Crystal	Space group	Case	experiment	Method	Result
Bi₂Cd₃OF₁₀	C2	-	-	DFT (r2SCAN)	ε_elec from r2SCAN 3.22
Ir₂Si₃S₃	R3̄	-	-	DFT (r2SCAN)	atomic volume 17.0 Å³/atom
CdSn₄Te₅	I4/m	compare: mixture	-	BEEF-vdW	energy of formation ΔEf at the BEEF-vdW level -0.290 eV atom⁻¹; σ(ΔEf) over the BEEF-vdW ensemble 0.051 eV atom⁻¹; ensemble uncertainty of the reaction energy for formation from the competing phases 10 meV/atom; proportion of ensemble members predicting it to be more stable than the competing-phase mixture 0.00 %
lead chromate	I4₁/a	-	PbCrO4 (P21/c): volume = 14.67 Å³/atom (diffraction)	r2SCAN+U	atomic volume 14.0 Å³/atom
Cs₂SnSe₂S	C2/m	-	-	r2SCAN+rVV10	computed lowest direct bandgap 2.33 eV
Ba₆Mo₅AsO₂₄	P1̄	-	-	DFT (r2SCAN)	K0 60 GPa
AcGaN₂	Pmmn	-	-	DFT (r2SCAN)	magnetic moment per atom 0.00 Bohr magnetons per atom
C15 TaBe₂	-	-	density = 8.95 g/cm³	DFT (r2SCAN)	density 9.60 g/cm^3; energy relative to competing phases 30 meV/atom; atomization energy per atom 5.38 eV atom⁻¹; density of states at the Fermi level 0.41 per eV per atom
Zn₈Ga₄TaSb₃N₁₆	P1	-	-	hybrid DFT (HSE06)	computed lowest direct bandgap 2.32 eV
ScNiPt6	Fm-3m	-	-	DFT (r2SCAN)	density 17.55 g/cm^3; energy relative to competing phases 62 meV/atom; atomization energy per atom 5.89 eV atom⁻¹; density of states at the Fermi level 1.20 per eV per atom
ZrIrSi	Pnma	(210) surface	-	DFT (r2SCAN)	work function Φ 4.37 eV
Na2Li4LaSb2As	R3m	-	-	r2SCAN+rVV10	shear modulus G 34 GPa; Young's modulus E 79 GPa
Ti3CuAu2	Pmma	-	-	DFT (PBEsol)	computed VBM–CBM gap 0.00 eV
SmDyAl₂O₆	Pmn2₁	(010) surface	-	DFT (r2SCAN)	γ_surf 1.71 J/m2
Ni4GeSi7	P-43m	-	-	DFT (r2SCAN)	density 5.25 g/cm^3; energy relative to competing phases 36 meV/atom; atomization energy per atom 4.90 eV atom⁻¹; density of states at the Fermi level 0.29 per eV per atom
SmRh₂Si₂	I4/mmm	-	-	DFT (r2SCAN)	K0 159 GPa